{"formula": "Hf2Si (dihafnium silicide)", "sg": "I4/mcm, No. 140", "xc": "PBEsol", "cell volume per atom [Å³/atom]": 18.2}
{"formula": "PbBeF4 (lead tetrafluoroberyllate)", "sg": "I-42m, No. 121", "xc": "HSE06", "computed minimum direct band gap [eV]": 6.85}
{"formula": "ReScK2O6", "sg": "Fm-3m, No. 225", "xc": "r2SCAN", "r2SCAN electronic dielectric constant": 5.07}
{"formula": "Cu2CsS2", "sg": "Pnnm, No. 58", "xc": "r2SCAN+rVV10", "computed VBM–CBM gap [eV]": 0.00}
{"formula": "LiBiPd2O4", "sg": "P4/nmm", "xc": "r2SCAN", "volumetric mass density [g/cc]": 7.86, "E_compound − E_competing phases [meV per atom]": -38, "cohesive energy (E_coh) [eV/atom]": 4.08}
{"formula": "VNa3Se4", "sg": "I-43m, No. 217", "xc": "r2SCAN, averaged at 300 K", "average hole effective mass [m₀]": 0.747}
{"formula": "orthorhombic lanthanum chromium oxide", "xc": "r2SCAN+U", "computed minimum direct band gap [eV]": 2.95, "experiment": "band gap 3.21 eV (powder)"}
{"formula": "PtNa2P", "sg": "R3m, No. 160", "xc": "r2SCAN", "volumetric mass density [g/cc]": 5.93, "E_compound − E_competing phases [meV per atom]": 86, "total density of states (TDOS) at EF [per eV per atom]": 0.32}
{"formula": "elpasolite dicesium sodium yttrium hexachloride", "xc": "r2SCAN", "cell volume per atom [Å³/atom]": 31.0, "experiment": "volume 30.97 Å³/atom (diffraction)"}
{"formula": "Li2PdH2", "sg": "I4/mmm", "xc": "HSE06", "cell volume per atom [Å³/atom]": 9.8}
{"formula": "Sn2ZrSeS5", "sg": "P3m1, No. 156", "xc": "r2SCAN+rVV10", "volumetric mass density [g/cc]": 4.48, "E_compound − E_competing phases [meV per atom]": 26, "cohesive energy (E_coh) [eV/atom]": 4.35}
{"formula": "ThYH6", "sg": "Pm-3, No. 200", "xc": "PBEsol with the coupling to phonons", "Sommerfeld coefficient [mJ/(mol K²)]": 5.67}
{"formula": "GaRhAs", "sg": "F-43m, No. 216", "xc": "r2SCAN", "cell volume per atom [Å³/atom]": 17.0}
{"formula": "CsTaTe3", "sg": "P63/mmc", "xc": "r2SCAN+rVV10", "total magnetic moment per atom [μB per atom]": 0.00}
{"formula": "CuGe2P3", "sg": "Cc, No. 9", "xc": "r2SCAN+rVV10", "volumetric mass density [g/cc]": 4.41, "E_compound − E_competing phases [meV per atom]": -36, "cohesive energy (E_coh) [eV/atom]": 3.95, "experiment": "CuGe2P3 (phase not stated): density 4.318 g/cm³"}
{"formula": "BiLaO2Te", "sg": "I4mm, No. 107", "xc": "HSE06 with spin-orbit coupling", "HSE06 single-axis weight of the spin polarisation at the bottom of the conduction band [%]": 50, "CB-edge spin splitting Δc from HSE06 [meV]": 17, "HSE06 band gap including spin-orbit coupling [eV]": 1.03, "HSE06 spin splitting at the valence band maximum [meV]": 0.000, "HSE06 conduction-band-edge Rashba constant [eV Å]": 0.68, "HSE06 valence-band-edge Rashba constant [eV Å]": 0.00}